Simulation summary

r2SCAN run on Cu₅Si₂ (Cmcm) finished: energy of formation = 0.04 eV/atom
r2SCAN run on Pt31AuS32 (Immm) finished: shear modulus = 34 GPa, Young's modulus = 95 GPa
r2SCAN run on TbMgNi (Cmcm) finished: energy of formation = -0.31 eV/atom
the study of doping limits (r2SCAN+rVV10, against HSE06's band edges) run on Zr₂N₂S (P6₃/mmc) finished: n-type doping limit below the conduction-band bottom = -1.39 eV, p-type doping limit above the valence-band top = 0.01 eV
r2SCAN run on Pb₂La₂O₇(110) slab (Fd-3m) finished: surface energy = 1.04 J/m2
r2SCAN+rVV10 run on La₃InTe₂ (Immm), neutral Te vacancy (V_Te) finished: change of the net moment by a vacancy = 0.00 μB
r2SCAN run on Au2HfAl (Fm-3m) finished: shear modulus = 25 GPa, Young's modulus = 70 GPa
r2SCAN run on Sr₂₃MgHf₄O₃₂(110) slab (Cmmm) finished: surface energy = 0.63 J/m2
r2SCAN+rVV10 run on IrSbSe₄(100) slab (C2/m) finished: semilocal electron affinity = 4.86 eV, semilocal ionisation energy = 5.49 eV
r2SCAN run on ZrCuSi (Pnma) finished: volume = 15.4 Å³/atom
r2SCAN+rVV10 run on MgAl₂S₄ (R-3m) finished: density = 2.39 g/cm³, energy above competing phases = 38 meV/atom, cohesive energy = 4.46 eV/atom
r2SCAN run on Mg₂Mn₂Ta₂O₉ (P-3c1), gap: HSE06, wavelength: 589, thickness: 500 finished: computed Kane energy of the transition across the least direct gap = 0.00 eV
r2SCAN run on Ba₁₆Cu₃₂O₃₁S(100) slab (Imm2) finished: surface energy = 0.66 J/m2
r2SCAN run on Rh₃Te₂ (Cmcm) finished: bulk modulus = 162 GPa
r2SCAN run on Mg3Au (P63cm) finished: volume = 19.8 Å³/atom; vs experimental value: Mg3Au (P-3c1): volume = 19.96 Å³/atom (diffraction)
HSE06 with spin-orbit coupling where it matters, averaged at 300 K, over all directions run on Hg₂ZnTe₃ (Cc) finished: mean hole mass in HSE06 = 0.44 mₑ